First-principles data

## MgPd₃O₆ (space group Cmmm), point defect v_{Mg}⁰, 40-atom cell
DFT (LDA) results
remark: doubtful: the moment doesn't fit the electron count, so bands are partly filled on this k-mesh
calculated largest energy gap near the Fermi level: 0.356 eV
calculated E_gap (HOMO-LUMO): 0.000 eV

## CaV₂O₆ (calcium metavanadate) (space group C2/m), point defect Ta_{Ca}, 16.7% Ta
DD-r2SCANH results
remark: doubtful
calculated largest energy gap near the Fermi level: 2.840 eV

## Hf2ZrTiSe8 (space group P2/m), Y substituting for Hf, 1 in 6
HSE06+D3(BJ) results
calculated largest energy gap near the Fermi level: 0.779 eV
calculated E_gap (HOMO-LUMO): 0.000 eV

## Cs₂GeSe₃ (space group C2/m), point defect As_{Se} (site 1 of 3), 1 in 18
r2SCAN+D3(BJ) results
remark: doubtful
calculated largest energy gap near the Fermi level: 1.025 eV

## AuAg₅Te₈ (space group I4̄), point defect Cᵢ⁰, 28-atom cell
HISS+SOC results
calculated largest energy gap near the Fermi level: 0.573 eV
calculated E_gap (HOMO-LUMO): 0.573 eV

## ordered PbSe₀.₄Te₀.₆ (space group C2/m), point defect In_{Pb} (next to 6 Se), 1 in 15
DFT-PBEsol results
calculated largest energy gap near the Fermi level: 0.240 eV
calculated E_gap (HOMO-LUMO): 0.000 eV

## In₂GaP₂Sb (space group Imm2), point defect Pb_{Ga}, 1 in 5
hybrid DFT (HSE06) results
calculated largest energy gap near the Fermi level: 0.603 eV
calculated E_gap (HOMO-LUMO): 0.000 eV

## Mg2HgZn3Te6 (space group P3m1), neutral Zn-on-Mg antisite (site 2 of 2), 36-atom cell
r2SCAN+rVV10 results
calculated largest energy gap near the Fermi level: 0.961 eV
calculated E_gap (HOMO-LUMO): 0.961 eV

## MgCd₄ZnS₆ (space group Pm), point defect S_{Cd}⁰ (site 3 of 4), 24-atom cell
hybrid DFT (HSE06) results
calculated largest energy gap near the Fermi level: 2.012 eV
calculated E_gap (HOMO-LUMO): 2.012 eV

## Mg6CdZnO8 (space group Cmmm)
M06-SX results
calculated largest energy gap near the Fermi level: 4.048 eV
calculated E_gap (HOMO-LUMO): 4.048 eV

## K2PtCl6-type rubidium hexachlorozirconate, point defect Clᵢ⁰, 36-atom cell
RS-DDH results
remark: doubtful
calculated largest energy gap near the Fermi level: 2.960 eV

## ordered Ga₀.₄Al₀.₆N (space group I4̄m2), point defect Pb_{Al} (site 1 of 2), 1 in 15
DFT-PBEsol results
calculated largest energy gap near the Fermi level: 1.836 eV
calculated E_gap (HOMO-LUMO): 0.000 eV
experimental value: Ga0.4Al0.6N (alloy, wurtzite, P63mc): band gap = 4.72 eV (film, 295 K, optical transmission)